{"compound": "hexagonal iron germanide", "space_group": "P6/mmm", "system": "uniaxial strain ε = +3% along [0001]", "method": "DFT-PBEsol", "volume [Å³/atom]": 14.1, "expt.": "unstrained FeGe (P213): volume = 12.89 Å³/atom (diffraction)"}
{"compound": "WNi₇", "space_group": "Fm-3m", "method": "DFT-HSE06", "remark": "doubtful", "largest spin moment on one atom [μB]": 1.167}
{"compound": "Ni₃AuSn₂", "space_group": "P6₃/mmc", "system": "-0.75% (0001) biaxial strain", "method": "vdW-DF2", "theoretical band gap [eV]": 0.00}
{"compound": "Pb₃Sn₃Se₅Te", "space_group": "C2/m", "method": "PET-OMAD-S (machine-learned potential)", "lowest optical phonon at the zone centre (negative if imaginary) [cm⁻¹]": -52.49}
{"compound": "Na₂CdBr₄", "space_group": "Cmmm", "system": "uniaxial strain ε = -2.25% along [001]", "method": "HSE06+BSE", "binding energy of the lowest direct exciton [eV]": 0.791, "reflectance at 589 nm [%]": 10.92, "refractive index at 589 nm": 1.987}
{"compound": "CoCu₅", "space_group": "P2/m", "method": "DFT-PBEsol", "density [g/cm³]": 9.359, "mean distance to the nearest neighbour [Å]": 2.472, "lattice constant a [Å]": 4.377, "lattice constant b [Å]": 2.472, "lattice constant c [Å]": 6.177, "β of the conventional cell [°]": 90.33}
{"compound": "Mo₂IrCo", "space_group": "P4/mmm", "method": "MACE-MPA-0 (machine-learned potential)", "lowest optical phonon at the zone centre (negative if imaginary) [cm⁻¹]": 111.9}
{"compound": "Mn₃FeCo₂Ni₆", "space_group": "Pmm2", "system": "(001) in-plane biaxial strain of +2%, no out-of-plane cell relaxation", "method": "DFT-HSE06", "magnetic moment [μB/atom]": 1.82}